## lanthanum orthoarsenate (LaAsO₄) in I4₁/a, #88, at the lattice parameters of LaSbO₄
HSE06 results
calculated band-gap energy: 5.84 eV

## AlB₂Ga₂P₅ in R3m, #160, ordered, space group R3m, 29% unlike pairs
r²SCAN results
calculated band-gap energy: 1.01 eV

## intermetallic Co₈Mn₃FeGa₄ in Pm3̄m, #221
LDA results
DOS near EF (about ±0.4 eV): 0.684 states/eV per atom
spin polarization P close to the Fermi level: 42.01 %
largest atomic spin magnetic moment: 2.600 Bohr magnetons

## Sn2BiNbO6 in R3, +4.5% uniaxial strain along [11-20]
LC-ωPBE results
calculated direct band gap: 7.873 eV

## BiSbSc₂Se₆ in Cm, #8, [001], [010] shear strain component = +1.5%
rVV10 results
strain energy per atom: 0.541 meV atom⁻¹
shear stress component: 0.431 GPa

## intermetallic TiRh₂Al₅ in Cm, #8
r²SCAN results
DOS near EF (about ±0.2 eV): 0.477 states/eV per atom

## GeSe in P63/mmc, at 2 GPa
r²SCAN results
calculated band-gap energy: 0.00 eV
experiment: GeSe (Pnma) at ambient pressure: band gap 1.08 eV (powder, optical reflectance)

## titanium vanadium carbide Ti₂V₂C₃ in R3̄m, #166
PBEsol+DMFT results
largest screened d-shell local moment in the paramagnetic phase: 0.139 Bohr magnetons
highest instantaneous on-site magnetic moment of the d electrons: 1.740 Bohr magnetons
m*/m_band: 1.167